Computed values

HISS gives tetragonal NbPd2Al [P4/mmm] a volume of 15.0 Å^3/atom. rVV10 predicts that trigonal TaNbS2Se2 [P3m1] has a volume of 21.6 Å^3/atom. PET-OMat-S (machine-learned potential) gives zinc-blende cadmium(II) telluride ([001] axis strained uniaxially by +1%) a volume of 36.5 Å^3/atom. As measured, unstrained CdTe (F-43m) has a volume of 34.01 Å³/atom (diffraction). PBEsol predicts that tetragonal MgCoGe [P4/nmm] (ε_biax = -0.75% in the (001) plane) has a volume of 14.9 Å^3/atom. rVV10 gives trigonal SeP2O6F2 [P-3] a volume of 13.3 Å^3/atom. rMS-RPBEl gives La4Sc [R-3m] (at 2 GPa) a volume of 32.0 Å^3/atom. AM05 predicts that monoclinic Nb4VCrC2N4 [Cm] has a volume of 10.0 Å^3/atom. r2SCAN gives tetragonal MgPt2Ga [P4/mmm] a volume of 14.9 Å^3/atom. LDA predicts that tetragonal GaAl6As7 [I-4m2] has a volume of 22.4 Å^3/atom. SOGGA gives cubic HfCo2Ga [Fm-3m] a volume of 13.0 Å^3/atom. MACE-MPA-0 (machine-learned potential) predicts that tetragonal FePb2 [P42/mnm] (remark: not the ground state) has a volume of 25.4 Å^3/atom. AM05 gives monoclinic Pb2HgS3 [C2/m] a volume of 24.8 Å^3/atom.